Calculated properties

When Ni3PtSeTe3 in P3m1 is calculated with revTPSS (remark: doubtful), the electronic density of states near the Fermi level (within about 0.2 eV) is 0.538 states/eV per atom.
When rhombohedral Co5CuO8 in R-3m is calculated with r2SCAN, the net magnetization is 0.0 μ_B/atom.
We ran LDA (VWN) on PtNiSTe in R3m and found that its electronic density of states near the Fermi level (within about 0.2 eV) is 0.681 states/eV per atom and its average Fermi velocity is 4.604 10⁵ m/s.
Experimentally, unstrained CoSi2 (Fm-3m) has a volume of 12.87 Å³/atom (diffraction). When fluorite-type cobalt disilicide in Fm-3m ((001) biaxial strain, ε = -1.6%) is calculated with vdW-DF2, the average volume per atom is 14 Å³/atom.